Computed values

Crystal & Space group & Case & Method & Remark & Result & observed \\
\hline
calcium astatide & P$\bar{3}$m1, #164 & (0001) plane strained biaxially by +2% & r2SCAN+D3(BJ) & - & harmonic average of the effective mass of holes over crystal directions 0.547 m₀; strain energy 3.316 meV atom⁻¹; half-trace of the in-plane stress tensor (compression negative) 0.610 GPa & - \\
AlFeNi$_{2}$C (aluminum iron nickel carbide) & P4/mmm, #123 & - & PET-OMat-S (machine-learned potential) & without LO-TO splitting & highest-frequency Γ mode without LO–TO splitting 667 cm^-1 & - \\
Na$_{3}$Ag$_{3}$Sb$_{2}$ (sodium silver antimonide) & R$\bar{3}$m, #166 & - & r2SCAN & - & median optical excitation energy 2.323 eV & - \\
Ti$_{2}$MoRh intermetallic & Fm$\bar{3}$m, #225 & - & LAK & - & DOS within ~0.2 eV of E$_{F}$ 0.881 states/eV per atom; Fermi velocity averaged over the Fermi surface 3.787 10⁵ m/s & - \\
ordered Mg$_{0.8}$Zn$_{0.2}$S & R3m, #160 & -1.5% [11$\bar{2}$0] uniaxial strain & GW (G0W0 from r2SCAN) & - & computed minimum direct energy gap 4.433 eV & - \\
TaIr & Pmma & - & HSE06 & - & computed bandgap energy 0.00 eV & - \\
Li2CdSTe & P3m1 & +1.5% biaxial strain in the (0001) plane & HSE06 & - & lattice parameter along the a axis 4.367 Å; c lattice constant 6.907 Å; crystal density 4.162 g/cm^3; average nearest-neighbor distance 2.638 Å; shortest Cd–neighbor distance in the first coordination shell 2.521 Å; longest Cd–X distance (X = first-shell neighbor) 2.813 Å & - \\
CsMg$_{3}$CdSb$_{3}$ (cesium magnesium cadmium antimonide) & Pmm2, #25 & - & MACE-MPA-0 (machine-learned potential) & - & compression modulus 24 GPa & - \\
Rb$_{2}$Ag$_{2}$HfSe$_{4}$ (rubidium silver hafnium selenide) & C222, #21 & - & GW (G0W0 from HSE06) & - & computed minimum direct energy gap 3.480 eV & - \\
BGa$_{3}$Al$_{3}$Sb$_{7}$ & R3m, #160 & - & r2SCAN & - & V/N 27.7 Å³/atom & - \\
Pb$_{2}$TeSe$_{6}$ & C2/m, #12 & - & rev-vdW-DF2 & - & E$_{form}$ -0.14 eV/atom & - \\
Pt2VS6 & C2/m & - & r2SCAN-L & - & DOS within ~0.2 eV of E$_{F}$ 0.475 states/eV per atom; spin polarization ratio near the Fermi energy 89.53 %; largest single-site spin moment (m$_{max}$) 1.189 μ_B & - \\
Ba$_{3}$FeSn$_{2}$O$_{9}$ (barium iron tin oxide) & P$\bar{3}$m1, #164 & at a pressure of 5 GPa & PBEsol+SOC & - & DOS within ~0.4 eV of E$_{F}$ 0.173 states/eV per atom; maximum absolute m$_{orb}$ over all atomic sites 0.012 μ_B & - \\
RbAu$_{3}$S$_{2}$ (rubidium gold sulfide) & C2/m, #12 & - & SCAN & - & E$_{form}$ -0.42 eV/atom & - \\
Fe$_{3}$Pt intermetallic & P4/mmm, #123 & - & OFR2 & - & net magnetization 2.18 Bohr magnetons per atom & Fe0.75Pt0.25 (Pm-3m): saturation moment per atom = 2.15 μB \\
Au$_{3}$Cu intermetallic & Pm$\bar{3}$m, #221 & - & rMS-RPBEl & doubtful & DOS within ~0.2 eV of E$_{F}$ 0.317 states/eV per atom & - \\